According to r²SCAN, Mo3Ag (P4/mmm, tetragonal) has an E_f of 0.47 eV per atom.
At the r²SCAN level, AlTi (I41/amd, tetragonal) (remark: doubtful: the average over energy may be far from the value at the Fermi level itself, and can even change the other way) shows a DOS within ~0.2 eV of EF of 0.501 states/eV per atom.
At the PBEsol level, SbAl2P2As (P3m1, trigonal) shows a crystallographic density Dx of 3.606 g cm⁻³, a mean NN distance of 2.440 angstrom, a unit-cell parameter a of 3.893 angstrom, a lattice parameter c of 10.97 angstrom and an average Sb-site bond length (4 nearest neighbors) of 2.805 angstrom.
According to PBEsol, TiSi2C3 (I-4m2, tetragonal) ((001) in-plane biaxial strain of -0.5%) has a unit-cell parameter a of 3.128 angstrom, a lattice parameter c of 13.64 angstrom, a crystallographic density Dx of 3.487 g cm⁻³, a mean NN distance of 1.910 angstrom, a distance from carbon to the closest atom in its first coordination shell of 1.886 angstrom and a maximum first-shell bond length around carbon of 2.010 angstrom.
When Al (Fm-3m) is measured, the volume is 16.41 Å³/atom (diffraction). At the r²SCAN level, face-centered cubic Al shows a V/N of 15.9 Å^3/atom.
According to GFN1-xTB (tight binding), CuPt-ordered Ga0.5Al0.5As has a V/N of 22.8 Å^3/atom.
According to PET-OMat-S (machine-learned potential), half-Heusler SnNiTi (F-43m, cubic) has an E_f of -0.54 eV per atom.
According to PET-OMat-S (machine-learned potential), GaIn2AsSb2 (I-4m2, tetragonal) has an elastic constant C44 of 29.44 GPa, a polycrystalline Poisson's ratio ν (Hill average) of 0.276, an estimated Vickers hardness (empirical correlation) of 3.334 GPa, a polycrystalline longitudinal sound velocity of 3.655 km/s, an isotropic aggregate VS of 2.033 km/s and a ΘD (elastic) of 212.3 K.
According to PBE, cassiterite (SnO2) (under biaxial strain of -3% in the (001) plane, other dimensions fixed) has an energy relative to the unstrained structure of 28.70 meV atom⁻¹ and an average in-plane normal stress (+ tensile, − compressive) of -12.62 GPa.
According to PBEsol on HSE06 bands with spin–orbit coupling, ZnBeSeTe (R3m, rhombohedral) has a basal-plane μp at 300 K of 316.5 cm2/V·s, an out-of-plane (c-axis) hole mobility at 300 K of 94.94 cm2/V·s, an average hole mobility in the strained plane at 300 K of 316.5 cm2/V·s and a hole mobility μh normal to the plane of strain at 300 K of 94.94 cm2/V·s.
At the PBE level, Zn2HgSSe2 (I-4m2, tetragonal) shows a me* of 0.05 m_e.
In the lab, unstrained ZnF2 (P42/mnm) shows a band gap of 7.0 eV. At the HSE06@PBE level, rutile-type ZnF2 ((001) in-plane biaxial strain of +2%) shows a theoretical bandgap energy of 6.05 eV.
At the PBE level, CrB-type ScSi (Cmcm, orthorhombic) shows a DOS within ~0.2 eV of EF of 0.532 states/eV per atom and a mean magnitude of the group velocity on the Fermi surface of 4.220 10⁵ m/s.
When SiO2 (P42/mnm) is measured, the volume is 7.76 Å³/atom (diffraction). According to PET-MAD-S 1.6 (machine-learned potential), stishovite (SiO2) (P42/mnm, tetragonal) has a V/N of 7.8 Å^3/atom.
At the r²SCAN level, fluorite-type PtGa2 (Fm-3m) shows an EPC constant λ of 0.679 and an electron mean free path λ (300 K) of 8.126 nm.
According to r²SCAN, Ge3C (P-4m2) has a DOS within ~0.2 eV of EF of 0.060 states/eV per atom.
At the PET-OMat-S (machine-learned potential) level, AlB2N2P (P3m1) shows a bulk modulus B of 195 GPa.
In the lab, unstrained GaAs (F-43m) shows a volume of 22.59 Å³/atom (diffraction). At the GFN1-xTB (tight binding) level, zinc-blende GaAs (-0.5% strain applied along the [110] axis) shows a V/N of 24.0 Å^3/atom.
In experiments on NaBr (Fm-3m), the band gap is 7.5 eV (rock-salt, approximate). At the PW91 level, rock-salt NaBr (Fm-3m, cubic) shows a theoretical bandgap energy of 4.22 eV.
At the PBEsol level, half-Heusler NiYSb shows a bulk modulus B of 101 GPa.
According to PBEsol, Pb2MgS2Se (I4/mmm, tetragonal) has a mh* (harmonic average over directions) of 0.359 m_e, a G_VRH of 20.50 GPa, a Hill Young's modulus EH of 54.88 GPa, an elastic constant C11 of 98.20 GPa and an elastic constant C12 of 52.25 GPa.
When CdS (P63mc) is measured, the volume is 25.12 Å³/atom (diffraction). According to PBE, hexagonal CdS has a V/N of 25.9 Å^3/atom.
At the WC level, Ru2ScZr (P4/mmm, tetragonal) (remark: doubtful: it includes the strain energy of another functional's geometry) shows an energy relative to the composition-weighted average of ZrRu and ScRu in their Pm-3m forms of -57.45 meV atom⁻¹.
In experiments on unstrained In2Ag (CuAl2 type, I4/mcm), a = 6.883, c = 5.615 Å. According to PBEsol, CuAl2-type In2Ag ((001) in-plane biaxial strain of -0.5%) has a unit-cell parameter a of 6.793 angstrom, a lattice parameter c of 5.620 angstrom, a crystallographic density Dx of 8.645 g cm⁻³, a mean NN distance of 2.888 angstrom, a distance from silver to the closest atom in its first coordination shell of 2.810 angstrom and a maximum first-shell bond length around silver of 2.928 angstrom.